First-principles data

Q: What does GFN1-xTB (tight binding) give for Ga6 N5 P1 (#8)?
A: The shear modulus (Hill average) is 45.44 GPa and the Young's modulus (Hill average) is 115.9 GPa.

Q: What does MACE-MPA-0 (machine-learned potential) give for Fe1 Pd3 (#221) (fixed Ni₃Fe cell)?
A: The shear modulus (Hill average) is 190.8 GPa, the Young's modulus (Hill average) is 518.2 GPa, the elastic constant C11 is 776.3 GPa, the elastic constant C12 is 525.2 GPa, the elastic constant C44 is 252.6 GPa and the Poisson's ratio (Hill average) is 0.358.

Task: estimate the MACE-MPA-0 (machine-learned potential) result for C1 N1 Ti1 Zr1 (#123).
Answer: shear modulus (Hill average) 166.4 GPa, Young's modulus (Hill average) 409.0 GPa, elastic constant C11 491.0 GPa, elastic constant C12 189.2 GPa, elastic constant C13 108.3 GPa and elastic constant C33 478.7 GPa
In experiments on C1 N1 Ti1 Zr1 (alloy, Fm-3m), the Young's modulus is 430 GPa (sound velocity).

Q: What does GGA-PBE give for LaPd3Se4 (Pm-3n) (remark: doubtful)?
A: The shear modulus (Hill average) is 24.86 GPa, the Young's modulus (Hill average) is 67.93 GPa, the elastic constant C11 is 120.8 GPa, the elastic constant C12 is 66.80 GPa, the elastic constant C44 is 23.52 GPa and the Poisson's ratio (Hill average) is 0.366.

Task: estimate the MACE-MPA-0 (machine-learned potential) result for 3C-aluminium nitride.
Answer: shear modulus (Hill average) 116.0 GPa, Young's modulus (Hill average) 293.1 GPa, elastic constant C11 298.6 GPa, elastic constant C12 160.4 GPa and elastic constant C44 164.2 GPa
In the lab, AlN (P63mc) shows a shear modulus of 130 GPa (polycrystal, ultrasonic) and a Young's modulus of 345 GPa (bulk value).

Q: What does SevenNet-0+D3(BJ) (machine-learned potential) give for MgZnHf2O6 (R3)?
A: The shear modulus (Hill average) is 59.57 GPa, the Young's modulus (Hill average) is 158.8 GPa, the elastic constant C11 is 273.6 GPa, the elastic constant C12 is 142.1 GPa, the elastic constant C13 is 101.1 GPa and the elastic constant C33 is 212.1 GPa.

Task: estimate the MACE-MPA-0 (machine-learned potential) result for C5 Ta1 W4 (#187).
Answer: shear modulus (Hill average) 216.3 GPa, Young's modulus (Hill average) 560.4 GPa, elastic constant C11 763.6 GPa, elastic constant C12 293.4 GPa, elastic constant C13 290.2 GPa and elastic constant C33 834.0 GPa

Q: What does MACE-MPA-0 (machine-learned potential) give for Al6 As6 Ga1 P1 (#160)?
A: The shear modulus (Hill average) is 36.45 GPa, the Young's modulus (Hill average) is 95.59 GPa, the elastic constant C11 is 142.1 GPa, the elastic constant C12 is 60.51 GPa, the elastic constant C13 is 51.03 GPa and the elastic constant C33 is 149.6 GPa.

Q: What does PET-OMat-S (machine-learned potential) give for ordered ZnS₀.₆Se₀.₄ (#119)?
A: The shear modulus (Hill average) is 30.65 GPa, the Young's modulus (Hill average) is 79.18 GPa, the elastic constant C11 is 112.4 GPa, the elastic constant C12 is 27.24 GPa, the elastic constant C13 is 50.41 GPa and the elastic constant C33 is 88.73 GPa.

Q: What does MACE-MPA-0+D3(BJ) (machine-learned potential) give for Mg4ZrSnO8 (P2/m)?
A: The shear modulus (Hill average) is 79.29 GPa, the Young's modulus (Hill average) is 200.6 GPa, the Poisson's ratio (Hill average) is 0.265, the longitudinal speed of sound in a polycrystal is 7.431 km/s, the transverse speed of sound in a polycrystal is 4.202 km/s and the elastic Debye temperature is 616.5 K.

Q: What does Stillinger-Weber (force field) give for Hg2SSe (P-4m2)?
A: The shear modulus (Hill average) is 21.27 GPa, the Young's modulus (Hill average) is 56.99 GPa, the elastic constant C11 is 90.49 GPa, the elastic constant C12 is 38.98 GPa, the elastic constant C13 is 48.65 GPa and the elastic constant C33 is 80.33 GPa.

Task: estimate the PET-OMat-S (machine-learned potential) result for ordered NiGe₀.₅Si₀.₅ (#11).
Answer: shear modulus (Hill average) 55.37 GPa, Young's modulus (Hill average) 147.4 GPa, Poisson's ratio (Hill average) 0.331, longitudinal speed of sound in a polycrystal 5.591 km/s, transverse speed of sound in a polycrystal 2.808 km/s and elastic Debye temperature 399.8 K

Task: estimate the RPBE result for cubic perovskite rubidium tin triiodide.
Answer: shear modulus (Hill average) 6.28 GPa, Young's modulus (Hill average) 16.28 GPa, elastic constant C11 30.68 GPa, elastic constant C12 4.64 GPa and elastic constant C44 3.67 GPa

Task: estimate the GGA-PBE result for sodium tetrafluoroscandate (#166).
Answer: shear modulus (Hill average) 29.03 GPa, Young's modulus (Hill average) 75.10 GPa, elastic constant C11 115.4 GPa, elastic constant C12 60.05 GPa and elastic constant C13 33.06 GPa

Q: What does MACE-MPA-0 (machine-learned potential) give for Cd4 Hg1 S2 Te3 (#8)?
A: The shear modulus (Hill average) is 13.93 GPa and the Young's modulus (Hill average) is 37.27 GPa.

Task: estimate the PET-MAD-S 1.6 (machine-learned potential) result for CdZn3S4 (P-43m) (on the lattice of CdZn3Se4).
Answer: shear modulus (Hill average) 27.15 GPa, Young's modulus (Hill average) 65.07 GPa, elastic constant C11 61.71 GPa, elastic constant C12 23.04 GPa and elastic constant C44 34.09 GPa